formula & space group & case & method & volume [Å³ per atom] & lab value \\
\hline
Co12NbTi3 & Cmmm & (010)-plane biaxial strain: -0.75% & DFT (PBEsol) & 11 & - \\
GeSi7 & I-42m & -1.5% biaxial strain in the (001) plane & DFT (PBE) & 20 & - \\
CdSnTe2 & Cmmm & - & DFT (PBE) & 30 & - \\
Al2GeSiO7 & Cm & - & DFT (PBE) & 11 & - \\
CoMn & P-6m2 & - & SevenNet-l3i5 (machine-learned potential) & 10 & - \\
S5SbTa & Pm & - & DFT (PBE) & 36 & - \\
N7Nb2Ta2Ti3 & R3m & at 12 GPa & rSCAN & 10 & - \\
AlBiO3 & R3m & at 5 GPa & DFT (PBEsol) & 11 & - \\
O8W3Zr & P2/m & - & PET-OMAD-S (machine-learned potential) & 11 & - \\
Co2NiRuSi8 & R3m & - & GFN1-xTB (tight binding) & 15 & - \\
Hg2Zn2SeTe3 & R3m & - & Stillinger-Weber (force field) & 30 & - \\
GeSi & Pmma & - & Tersoff (force field) & 21 & - \\
GaAl3As2N6 & P3m1 & - & DFT (PBE) & 13 & - \\
Ag2NiO6Se2 & R-3m & - & PBE+U & 14 & - \\
Se8Ti3Zr & P-4m2 & - & GFN1-xTB (tight binding) & 23 & - \\
Pb4SnSe5 & I4/mmm & - & DFT (PBEsol) & 28 & - \\
SiSn & P2/c & - & PET-OMAD-S (machine-learned potential) & 21 & - \\
In2WO6 & P42/mnm & +2% biaxial strain in the (001) plane & PET-MAD-S 1.6 (machine-learned potential) & 13 & - \\
OS3Ti2 & Amm2 & -1.6% [010] uniaxial strain & DFT-LDA & 16 & - \\
OTi3 & P312 & (0001)-plane biaxial strain: -2% & DFT (PBEsol) & 13 & unstrained OTi3 (P-31c): volume 13.72 Å³/atom (diffraction) \\
InScZnO4 & R3m & -1.6% biaxial strain in the (11-20) plane & DFT (PBEsol) & 12 & - \\
Ba2O6SnTi & P4/mmm & (001)-plane biaxial strain: +3% & PET-OMat-S (machine-learned potential) & 14 & - \\
β-Sn-type InSb & - & - & DFT (PBEsol) & 27 & InSb (F-43m): volume 34.12 Å³/atom (diffraction) \\
CrMg2MoO8 & Amm2 & - & LDA+U & 12 & - \\
A15 V3Si & Pm-3n & - & DFT (PBE) & 13 & volume 13.30 Å³/atom (diffraction) \\
Ni3Cu3Sn2 & Pmm2 & +1% biaxial strain in the (100) plane & DFT (PBEsol) & 13 & - \\
GePb2Sn & P-4m2 & - & DFT (PBEsol) & 35 & - \\
Cd3S2Se & I4/mmm & - & DFT-LDA & 20 & - \\
Cl6W & Im-3m & (001)-plane biaxial strain: +0.5% & DFT-LDA & 32 & unstrained Cl6W (R-3): volume 25.50 Å³/atom (diffraction) \\
O5Ta2 & I4/mmm & at 2 GPa & DFT (PBE) & 19 & O5Ta2 (Pmmm) at ambient pressure: volume 12.73 Å³/atom (diffraction) \\
CaO2SeTi & P3m1 & - & MACE-MPA-0 (machine-learned potential) & 15 & - \\
RuCo2NiSi4 & R-3m & - & DFT (PBE) & 11 & - \\